First-principles data

PET-OMat-S (machine-learned potential) run on hcp Lu finished: average volume per atom = 30 Å3/atom [measured: volume 29.69 Å³/atom (diffraction)]
PBEsol run on rocksalt SrS, pressure: 8 GPa finished: average lattice thermal conductivity at 300 K = 30.52 W m-1 K-1, average κ_L at 300 K (isotopically pure) = 31.09 W m-1 K-1
PBEsol run on TiMo2 (I4/mmm) finished: compression modulus = 211 GPa
PBEsol run on ZnTe (F-43m), +0.5% biaxial strain in the (001) plane finished: mass density = 5.723 g/cm3, mean NN distance = 2.630 angstrom, smallest first-neighbour distance of tellurium = 2.630 angstrom, distance from tellurium to the furthest atom in its first coordination sphere = 2.630 angstrom [measured: unstrained ZnTe (zincblende, F-43m): density 5.7 g/cm³]
r2SCAN run on antifluorite Mg2Si finished: average volume per atom = 21 Å3/atom [measured: volume 21.22 Å³/atom (diffraction)]
PBEsol run on cubic SrF2 (Fm-3m), -1.5% biaxial strain in the (110) plane finished: frequency of the lowest Γ-point optical mode (negative values denote imaginary frequencies) = 216.8 cm⁻¹, average lattice thermal conductivity at 300 K = 10.23 W m-1 K-1, average κ_L at 300 K (isotopically pure) = 10.25 W m-1 K-1 [measured: unstrained SrF2 (Fm-3m): thermal conductivity 8 W/(m K) (295 K)]
r2SCAN run on HfMoC (P3m1) (remark: without LO-TO splitting) finished: top zone-centre optical mode = 618 cm⁻¹
PET-MAD-S 1.6 (machine-learned potential) run on HfNbCN (P3m1) finished: C44 = 143.1 GPa, Poisson's ratio ν_H in the Hill approximation = 0.240, v_L (polycrystal) = 6.795 km/s, S-wave velocity of the polycrystalline material = 3.974 km/s, Debye temperature (elastic) = 582.3 K
PBEsol run on antifluorite Mg2Sn (Fm-3m), under biaxial strain of +3% in the (001) plane finished: average volume per atom = 27 Å3/atom [measured: unstrained Mg2Sn (Fm-3m): volume 25.80 Å³/atom (diffraction)]
PBE run on IrO2 (P42/mnm) finished: mean density of states in a window of roughly ±0.2 eV centred on E_F = 0.492 states/eV per atom
LDA run on B2PSb (P-4m2), pressure: 8 GPa finished: hole eff. mass (directional harmonic avg.) = 0.244 m_e
vdW-DF-cx run on Rb (Im-3m), under biaxial strain of +1.6% in the (111) plane finished: resistivity–mean free path product in the basal plane = 22.16 10⁻¹⁶ Ω m², c-axis resistivity–mean free path product = 22.24 10⁻¹⁶ Ω m², E_strain = 1.065 meV per atom, mean in-plane stress (negative in compression) = 0.180 GPa